Computed values

orthorhombic Ba1 O6 Sn1 Sr1 Ti1 (space group Pmmm), (100) biaxial strain, ε = -1.2% | LDA | volume: 12.5 Å³ per atom
Nb (space group Im-3m), at 6 GPa | EAM (force field) | volume: 17.5 Å³ per atom [measured: Nb (Im-3m) at ambient pressure: volume 18.07 Å³/atom (diffraction)]
zinc-blende Si0.5Sn0.5 | rSCAN | mean electron mass: 0.14 electron masses
rhombohedral Bi1 Li1 O3 (space group R-3) | r²SCAN | volume: 12.4 Å³ per atom